Simulation summary

Compound	Symmetry	System	Functional	Result	measured
orthorhombic magnesium silicon nitride	Pna2_1, orthorhombic	-	MN15	calculated minimum direct band gap 7.725 eV; median optical transition energy 12.62 eV	MgSiN2 (Pna21): smallest direct gap = 6.35 eV (film, optical transmittance)
Li2ThN2	P-3m1	-	r²SCAN-L	calculated minimum direct band gap 2.587 eV	-
rhombohedral YIn5AlN7	R3m, rhombohedral	(0001)-plane biaxial strain: -1%	GW (G0W0 from PBEsol)	calculated minimum direct band gap 1.258 eV	-
triclinic C9H5N	P-1, triclinic	1 GPa	HSE06+D3(BJ)	calculated minimum direct band gap 3.948 eV	-